Simulation summary

According to PBEsol, TaAs2 (tantalum diarsenide) [No. 129] (remark: without LO-TO splitting) has a top optical phonon of 255 cm⁻¹. When TaAs2 (monoclinic, C2/m) is measured, the highest zone-centre phonon is 286.3 cm⁻¹ (single crystal, 10 K, polarized Raman scattering).

According to HSE06, Li3AsSe3S [Cm] has a mean distance from the As site to its 4 nearest neighbours of 2.289 Å.

At the r²SCAN level, InSnSb [P63mc] (+2.4% uniaxial strain along [0001]) shows a volume of 30.3 Å³ per atom.

At the r²SCAN level, BaZrP2 [No. 166] shows an energy of formation of -1.36 eV per atom.